At the r2SCAN level, monoclinic FeCu4Si2S7 [C2] (remark: not the ground state) shows a magnetic moment per atom of 0.29 Bohr magnetons per atom.
At the LDA level, tetragonal Ir6FeW [P4/mmm] shows a magnetic moment per atom of 0.00 Bohr magnetons per atom.
According to N12, tetragonal Al5Ni2RuCo2 [P4mm] (ε_[001] = -3%, uniaxial) has a magnetic moment per atom of 0.02 Bohr magnetons per atom.
According to r²SCAN+rVV10, Mn6Te5S [R3] (+1.6% uniaxial strain along [11-20]) has a magnetic moment per atom of 0.00 Bohr magnetons per atom.
According to HSE06+D3(BJ), monoclinic Mn2TaS6 [C2/m] (FM ordering) has a magnetic moment per atom of 0.74 Bohr magnetons per atom.
According to SOGGA, NdMg2La [Fm-3m] (remark: not the ground state) has a magnetic moment per atom of 0.97 Bohr magnetons per atom.
According to MVS, trigonal CuCa2SrSi2O8 [P-3m1] has a magnetic moment per atom of 0.07 Bohr magnetons per atom.
At the sX-LDA level, rhombohedral TaCr3Ag2S8 [R-3m] (two-up, one-down spin sequence) shows a magnetic moment per atom of 0.21 Bohr magnetons per atom.
At the r²SCAN-L level, CoPt [R-3m] (at 9 GPa) shows a magnetic moment per atom of 1.05 Bohr magnetons per atom. Experimentally, CoPt (tetragonal, P4/mmm) at ambient pressure has a saturation moment per atom of 1.18 μB.
According to LDA (VWN), cubic FeKO3 [Pm-3m] has a magnetic moment per atom of 0.79 Bohr magnetons per atom.
According to r2SCAN, tetragonal Ni9CrSc2 [P4/mmm] (uniaxially strained by +1.5% along [001], zero transverse strain) has a magnetic moment per atom of 0.08 Bohr magnetons per atom.
At the HSE06 level, tetragonal MnCs2F5 [P4/mmm] ((001) in-plane biaxial strain of +1%) (remark: not the ground state) shows a magnetic moment per atom of 0.50 Bohr magnetons per atom.
At the optB86b-vdW level, Fe4Ir2GaSn [P-4m2] shows a magnetic moment per atom of 1.26 Bohr magnetons per atom.
At the optPBE-vdW level, trigonal plutonium(III) oxysulfide [P-3m1] (uniaxially strained by +2.4% along [0001], zero transverse strain) shows a magnetic moment per atom of 2.00 Bohr magnetons per atom.
According to PBEsol, tetragonal Al4CuCo5 [P4/mmm] (P = 5 GPa) has a magnetic moment per atom of 0.06 Bohr magnetons per atom.
At the r2SCAN level, Ir2Co8NiRh [C2] shows a magnetic moment per atom of 1.45 Bohr magnetons per atom.
According to BEEF-vdW, rhombohedral Pt3Pd3Co [R3m] (FM ordering) has a magnetic moment per atom of 0.47 Bohr magnetons per atom.
According to BEEF-vdW, Mn2Co3Si [Cmmm] (+3% biaxial strain in the (001) plane) has a magnetic moment per atom of 1.50 Bohr magnetons per atom.
According to PBEsol, tetragonal Cu4LuYO8 [I-4] has a magnetic moment per atom of 0.12 Bohr magnetons per atom.
At the PBEsol level, tetragonal Ga3Co4V [I4/mmm] shows a magnetic moment per atom of 0.28 Bohr magnetons per atom.
According to r2SCAN, FeCo2Ga [Fm-3m] (at 1.5 GPa) has a magnetic moment per atom of 1.28 Bohr magnetons per atom. Experimentally, FeCo2Ga (Fm-3m) at ambient pressure has a saturation moment per atom of 1.292 μB.
At the r2SCAN level, ErCu2As2 [P-3m1] (on the lattice of UCu2As2) shows a magnetic moment per atom of 0.57 Bohr magnetons per atom.
According to LDA, tetragonal Co4FeRe5 [P4/mmm] has a magnetic moment per atom of 0.05 Bohr magnetons per atom.
According to PBEsol+U, α-manganese sulfate ((001) in-plane biaxial strain of -1.2%) has a magnetic moment per atom of 0.83 Bohr magnetons per atom.